Calculated properties

| compound | space group | expt. | theory | result |
|---|---|---|---|---|
| BiLu2O2F5 | Imm2 | - | HSE | calculated direct gap E_g^dir 5.77 eV; mass density 8.99 g/cm³; formation energy with respect to competing phases 202 meV per atom |
| WHfBa2O6 | Fm-3m | - | r²SCAN | calculated E_gap 0.00 eV |
| AuCeSb2 | P4/nmm | saturation moment per atom = 0.41 μB (single crystal, in a saturating field, along c, saturation magnetization near 7 T along the easy c axis) | r²SCAN | net magnetic moment μ 0.21 μB per atom |
| Fe2S3 (iron(III) sulfide) | R-3c | - | r²SCAN | net magnetic moment μ 0.00 μB per atom |
| ThNiAl2Si | I4mm | - | r²SCAN | volume per atom 17.7 A^3/atom |
| Co4TiMgB4 | P4/mmm | - | r²SCAN | volume per atom 9.5 A^3/atom |
| TaTl3Te4 | I-43m | - | GGA-PBE | ΔE_f -0.31 eV/atom |
| PbGaTi6 | P-6m2 | - | GGA-PBE | volume per atom 17.6 A^3/atom |